L12 Pt3Ga [Pm-3m, No. 221] by DFT-r2SCAN => D(EF) 0.680 states/eV per atom, average band velocity magnitude at EF 3.500 10⁵ m/s
TaMoS2Se2 [P-6m2], -2% biaxial strain in the (0001) plane by RPBE => mean density of states in a window of roughly ±0.2 eV centred on EF 0.509 states/eV per atom
willemite-II Si3N4 [I-43d], -2.4% uniaxial strain along [111] by DFT-PBE => σ (uniaxial, tension positive) -12.35 GPa
TaCo3 [R-3m], +4.5% uniaxial strain along [0001], other dimensions held by DFT-PBE (remark: doubtful) => strain energy 31.16 meV atom⁻¹
hexagonal ordered Ta0.2Nb0.8N [P-6m2, No. 187], -2.4% biaxial strain in the (11-20) plane by DFT-r2SCAN => a-axis length 2.909 Å, cell length c 14.05 Å, density 9.850 g/cm³, average nearest-neighbour interatomic distance 2.184 Å, smallest first-neighbour distance of tantalum 2.180 Å, maximum distance from Ta to its first-shell neighbors 2.208 Å
orthorhombic SnGeHf2O8 [Cmm2, No. 35] by DFT-PBE => maximum distance from Ge to its first-shell neighbors 1.953 Å
chalcopyrite LiInTe2, +3% biaxial strain in the (001) plane by DFT-HSE06 => theoretical band-gap energy 2.06 eV; vs experimental value: unstrained LiInTe2 (tetragonal, I-42d): band gap = 1.5 eV (direct)
TiCo2Al2 [I4mm], -1% uniaxial strain along [100] by DFT-PBEsol => cell length c 15.93 Å, density 5.881 g/cm³, average nearest-neighbour interatomic distance 2.461 Å, smallest first-neighbour distance of titanium 2.506 Å, maximum distance from Ti to its first-shell neighbors 3.026 Å, average transverse strain 0.348 %
cubic Al3Fe [Pm-3m, No. 221], -2.4% biaxial strain in the (110) plane by rev-vdW-DF2 (remark: doubtful) => mean density of states in a window of roughly ±0.2 eV centred on EF 0.707 states/eV per atom, average band velocity magnitude at EF 3.727 10⁵ m/s, strain energy 13.12 meV atom⁻¹, mean in-plane stress (negative in compression) -6.549 GPa
trigonal BaSr2Mn6O12 [P3, No. 143] by PBE+U => enthalpy of formation -2.28 eV atom⁻¹
orthorhombic Re3Fe3Pt2 [Amm2, No. 38] by PET-OMat-S (machine-learned potential) => V/N 13.7 Å^3/atom
monoclinic Y3LuO6 [Cm, No. 8] by DFT-PBE => a-axis length 13.30 Å, cell length b 3.649 Å, cell length c 6.303 Å, density 6.618 g/cm³, average nearest-neighbour interatomic distance 2.249 Å, angle β between the conventional lattice vectors a and c 118.1 deg
hexagonal Ba3SrTa2O9 [P63/mmc, No. 194] by DFT-PBE => theoretical direct gap Eg,dir 3.969 eV
wurtzite CdS [P63mc, No. 186] by PBE+D3(BJ) => a-axis length 4.148 Å, cell length c 6.758 Å, density 4.765 g/cm³, average nearest-neighbour interatomic distance 2.537 Å, smallest separation between any cadmium atom and another atom 2.537 Å; vs experimental value: a = 4.136, c = 6.713 Å (hexagonal), density = 4.82 g/cm³ (hexagonal, 298 K)
trigonal ZrS2 [P-3m1, No. 164] by PBE+D3(BJ) => density 3.942 g/cm³, average nearest-neighbour interatomic distance 2.557 Å, a-axis length 3.635 Å, cell length c 5.720 Å, ⟨dNN⟩ (Zr site, 6-fold coordination) 2.557 Å; vs experimental value: density = 3.82 g/cm³ (pycnometry), a = 3.65, c = 5.82 Å
cubic ordered Zn0.25Cd0.75Te [P-43m, No. 215], -3.6% uniaxial strain along [110], other dimensions held by bond-order (force field) => strain energy 8.889 meV atom⁻¹, σ (uniaxial, tension positive) -2.489 GPa
orthorhombic BeBr2 [Ibam, No. 72], -3.6% uniaxial strain along [001] by PBE+D3(BJ) => V/N 25.8 Å^3/atom; vs experimental value: unstrained BeBr2 (Ibam): volume = 26.77 Å³/atom (diffraction)
rhombohedral FeMnSSe [R3m, No. 160], -2.4% biaxial strain in the (10-10) plane by MACE-MPA-0 (machine-learned potential) => strain energy 5.680 meV atom⁻¹, mean in-plane stress (negative in compression) -1.963 GPa
rhombohedral ZrRuN2 [R-3m, No. 166], at 10 GPa by DFT-PBEsol => V/N 10.0 Å^3/atom
cubic MgAg6Cl8 [Fm-3m, No. 225] by PET-OMAD-S (machine-learned potential) => lowest zone-center optical phonon frequency (negative if imaginary) 28.24 1/cm
trigonal La2YLuO6 [P3m1, No. 156], -3% biaxial strain in the (0001) plane by B3LYP => theoretical direct gap Eg,dir 5.532 eV
trigonal SrGe2 [P-3m1, No. 164] by WC => enthalpy of formation -0.62 eV atom⁻¹
4H-SiC by DFT (LDA) => theoretical band-gap energy 2.27 eV; vs experimental value: band gap = 3.26 eV (4H, 300 K)
tetragonal In3SbP2 [I-4m2, No. 119], -1.5% biaxial strain in the (110) plane by DFT-PBE => a-axis length 4.399 Å, cell length c 18.12 Å, density 5.005 g/cm³, average nearest-neighbour interatomic distance 2.639 Å, smallest first-neighbour distance of phosphorus 2.606 Å, maximum distance from P to its first-shell neighbors 2.609 Å